Calculated properties

Compound, Space group, Case, Theory, Remark, Result, experiment
Janus SnSSe, P3m1, at 3 GPa, GW (G₀W₀@PBE), -, theoretical VBM–CBM gap 1.03 eV, "SnSSe (alloy, P-3m1): band gap = 1.59 eV (nanostructure, diffuse reflectance)"
SiCO4, P21, -, r²SCAN, -, volume 10.6 Å3/atom, -
ScYAl2O6, P-3m1, -, MACE-MPA-0+D3(BJ) (machine-learned potential), without LO-TO splitting, ω_max(Γ) 806 cm-1, -
AlVRe2, F-43m, +3% uniaxial strain along [001], DFT-LDA, -, volume 13.8 Å3/atom, -
CrMoN2, Pmm2, -, GGA-PBE, without LO-TO splitting, ω_max(Γ) 625 cm-1, -
Na2LiClBr2, P3m1, -1% biaxial strain in the (0001) plane, GW (G₀W₀@LDA), -, theoretical min. direct gap 6.581 eV, -
ScTaNO, P-6m2, -, MACE-MPA-0 (machine-learned potential), -, GH 146.3 GPa; Hill-averaged Young's modulus 370.4 GPa; C11 461.4 GPa; C12 156.2 GPa; C13 155.7 GPa; C33 518.5 GPa, -
MnFe2Pd4Ni5, Pmmm, -, GGA-PBEsol, -, electronic DOS in a window of about ±0.4 eV centered on the Fermi energy 0.754 states/eV per atom; spin polarization ratio near the Fermi energy -44.11 %; largest local spin magnetic moment μ_spin 3.630 Bohr magnetons, -
MoReTe4, P-6m2, -, rev-vdW-DF2, -, total magnetic moment per atom 0.06 μ_B/atom, -
Hf2ZrNbN4, Pmm2, -, GGA-PBEsol, doubtful: it includes the strain energy of another functional's geometry, formation energy per atom -1.78 eV atom⁻¹, -
SiS2, P42/nmc, -, PET-MAD-S 1.6+D3(BJ) (machine-learned potential), -, volume 20.7 Å3/atom, SiS2 (I-42d): volume = 21.34 Å³/atom (diffraction)
CuPt-ordered GaP0.5As0.5, R3m, +2.25% biaxial strain in the (0001) plane, PET-MAD-S 1.6 (machine-learned potential), -, lowest zone-center optical phonon frequency (negative if imaginary) 70.76 cm-1, -
BaCuInH6, F-43m, -, GGA-PBE, -, formation energy per atom -0.01 eV atom⁻¹, -
BaSrTi2O6, Fm-3m, -, HSE, -, theoretical VBM–CBM gap 3.31 eV, "Ba0.5Sr0.5TiO3 (alloy, Pm-3m): optical gap = 3.2 eV (film, spin-coated at 8000 rpm on Si(100), annealed 850 C, reflectance Tauc plot)"
body-centered cubic Ag, -, -, GFN1-xTB (tight binding), -, volume 19.1 Å3/atom, Ag (Fm-3m): volume = 16.87 Å³/atom (diffraction)
ordered Sn0.125Ge0.625Si0.25, Cm, -, PET-OMat-S (machine-learned potential), -, volume 24.2 Å3/atom, -